First-principles data

compound; symmetry; case; expt.; method; remark; result
6H-ZnS; P63mc; As substituting for Zn (site 2 of 3), 1 in 24; -; GGA-PBEsol; doubtful: the cell isn't fully relaxed; energy of substitution 3.76 eV
Ga5P4Sb; Cm; -; -; mBEEF; doubtful; electron band mass 0.22 m_0
monoclinic Pb2CN2BrCl; Cm; -; -; r²SCAN; -; electron band mass 0.69 m_0
NiAs-type zirconium monotelluride; -; -; -; PET-OMat-S (machine-learned potential); -; bulk modulus 97 GPa
BaPdAuGe2; Cmme; K substituting for Ba, 1 in 6; -; GGA-PBEsol; -; average DOS within approximately ±0.4 eV of the Fermi level 0.500 states/eV per atom
rhombohedral CdBi2PbO6; R3; point defect H(O) (site 1 of 2), 1 out of 24; -; r²SCAN; -; energy of substitution 2.93 eV
tetragonal CaMg6VO8; P4/mmm; point defect v(Mg) (q = 0) (site 3 of 3), 32-atom simulation cell; -; HSE; -; "calculated max. energy gap near EF 2.943 eV; calculated energy gap between occupied and unoccupied states 2.943 eV; net spin magnetic moment per cell 4 μ_B; largest on-site spin moment 1.623 μ_B"
CuAg3Cd2Si2S4Te4; C2; -; -; GGA-PBEsol; -; volume 24.9 Å^3/atom
BaMgAu2; -; thin (11-20)-oriented layer, approximately 14 Å thick, indexed in the unit cell of the ordered structure; -; HSE12; -; average DOS within approximately ±0.2 eV of the Fermi level 0.421 states/eV per atom
Zr2Sn3Se10; C2/m; -; -; rVV10; doubtful: the gap is so narrow that the bands may be inverted; electron band mass 0.89 m_0
trigonal CsMnBiCl6; P312; (11-20) face, film thickness 3.4 Å; -; AM05; -; largest on-site spin moment 4.482 μ_B
monoclinic silver permanganate (AgMnO4); P2_1/c; (010) face, film thickness 4.2 Å; -; HSE12s; doubtful: it includes the strain energy of another functional's geometry; γ_surf 0.06 J/m^2
orthorhombic VGa2O4; Imma; point defect v(O) (q = 0) (next to 2 Ga and 2 V), 28-atom simulation cell; -; AM05; -; "average DOS within approximately ±0.4 eV of the Fermi level 0.288 states/eV per atom; net spin magnetic moment per cell 0.001 μ_B; largest on-site spin moment 2.219 μ_B"
trigonal Li2SrSe2; P-3m1; point defect V(Se) (q = 0), relative to the pure elements, supercell of 30 atoms; -; HSE; doubtful: it includes the strain energy of another functional's geometry; energy of formation 4.92 eV
tetragonal ordered Mg0.2Cd0.8O; I-4; point defect S(O) (next to 4 Cd), 1 out of 20; -; r2SCANh; -; "calculated max. energy gap near EF 1.378 eV; calculated energy gap between occupied and unoccupied states 1.378 eV"
tetragonal Ta2WTiC4; I-4m2; -; -; HSE; doubtful: it includes the strain energy of another functional's geometry; ΔEf -0.61 eV/atom
Mn3Cr2Fe3Co3Si5; R3m; -; -; GGA-PBEsol; doubtful; "average DOS within approximately ±0.4 eV of the Fermi level 0.649 states/eV per atom; spin polarization around the Fermi energy 62.47 %; largest on-site spin moment 2.362 μ_B; alloy formation enthalpy from the R3m parent compounds Mn3Cr5Fe3Si5 and Mn3Fe3Co5Si5 -14.28 meV/atom"
Mg2VI6; C2/m; sheet, 2 layers; -; DFT-LDA; -; electron band mass 1.52 m_0
orthorhombic scandium(III) sulfide (Sc2S3); Fddd; point defect Li(Sc) (site 1 of 2), 1 out of 16; -; GGA-PBEsol; doubtful: the moment doesn't fit the electron count, so bands are partly filled on this k-mesh; "net spin magnetic moment per cell 0.601 μ_B; largest on-site spin moment 0.087 μ_B"
hexagonal ordered Mg2PdGa0.5Al0.5; P-6m2; -; -; HSE03; doubtful; average DOS within approximately ±0.4 eV of the Fermi level 0.249 states/eV per atom
rhombohedral germanium monosulfide (GeS); R3m; (11-20) face, film thickness 9.4 Å; GeS (Pnma): electron affinity 4.11 eV (photoemission ionisation energy minus band gap); HSE06@PBE; -; conduction band minimum below the vacuum level 3.83 eV
tetragonal Ti5Se4; I4/m; -; -; MS-B86bl; -; average DOS within approximately ±0.4 eV of the Fermi level 0.741 states/eV per atom
monoclinic Pb2RuBiO6; P2_1/c; (001) face, film thickness 12.5 Å; -; HSE; not the ground state; γ_surf 0.42 J/m^2
IrRh3; -; thin (111)-oriented layer, ~11 Å thick, outermost Ir replaced by Sb; -; DFT-LDA; -; average DOS within approximately ±0.2 eV of the Fermi level 1.255 states/eV per atom
tetragonal La2Pd4AuSb3; P-4m2; point defect Sb(i) (q = 0), relative to the pure elements, supercell of 30 atoms; -; PET-MAD-S 1.6 (machine-learned potential); -; energy of formation 1.36 eV
cubic WRh7; Fm-3m; point defect Rh(W) (q = 0), 32-atom simulation cell; -; r²SCAN; -; average DOS within approximately ±0.4 eV of the Fermi level 1.141 states/eV per atom
trigonal Mo2Zn; P-3m1; (10-10) face, film thickness 7.7 Å; -; GGA-PBEsol; -; γ_surf 3.07 J/m^2
rhombohedral HfTa2MoC3; R3m; -; -; r2SCAN+SOC; doubtful: it includes the strain energy of another functional's geometry; ΔEf -0.61 eV/atom
tetragonal Mn2CuCoSe4; P-42m; -; -; PBEsol+DMFT; -; "max. long-lived d moment (PM state) 3.649 μ_B; largest unscreened (instantaneous) d-shell local moment 3.819 μ_B"
tetragonal Ca2Rh4InSb3; P-4m2; point defect V(Sb) (q = 0) (4-fold site), 30-atom simulation cell; -; r2SCAN+SOC; -; average DOS within approximately ±0.4 eV of the Fermi level 0.565 states/eV per atom
SrSnS3; Cmcm; Sb substituting for S (5-fold site), 1 in 18; -; GW (G₀W₀@r2SCAN); -; "calculated max. energy gap near EF 0.742 eV; calculated energy gap between occupied and unoccupied states 0.742 eV"
tetragonal ordered In0.4Ga0.4Al0.2Sb; I-4m2; -; -; r2SCAN+D3(BJ); -; hole conductivity effective mass (directional harmonic mean) 0.073 m_0